Boltzmann equation in the hybrid HSE06, with Ra's mass set to 137.3 predicts that RaZnOS (space group Cmcm) (temperature: 300, mass of: Ra, mass: 137.3) has a relative coherence contribution to the lattice thermal conductivity at 300 K (BTE, HSE06, mass of one element modified) of 5.11 %, a proportion of heat-carrying phonon scattering due to 4-phonon interactions at 300 K (Peierls-Boltzmann equation, HSE06 hybrid functional, one element assigned a different mass) of 10.2 %, a 50% heat accumulation mean free path Λ50 at 300 K from the Boltzmann transport equation (HSE06, mass substitution on one element) of 23.8 nm, a κL along a at 300 K (HSE06 BTE, one element's mass changed) of 2.98 W m-1 K-1, a lattice thermal conductivity along the b axis at 300 K from the Boltzmann transport equation in HSE06 with the atomic mass of one element changed of 2.21 W m-1 K-1 and a c-axis lattice thermal conductivity κl at T = 300 K from Boltzmann transport with the HSE06 hybrid functional and a modified mass for one element of 3.94 W m-1 K-1.

DFT (r2SCAN) predicts that orthorhombic WAl4 (space group Cmmm, #65) has a cell volume per atom of 17.7 A^3/atom.

r2SCAN+rVV10 predicts that hexagonal BaBi2O(BO3)2 (space group P6_3/m, #176) has an elastic shear modulus of 20 GPa and a Young's modulus of 55 GPa.

In the lab, Al4C3 (R-3m) shows a formation enthalpy of -207 kJ/mol (at 298 K, by solution calorimetry). HSEsol predicts that rhombohedral aluminum carbide has a formation energy per atom of -0.18 eV/atom.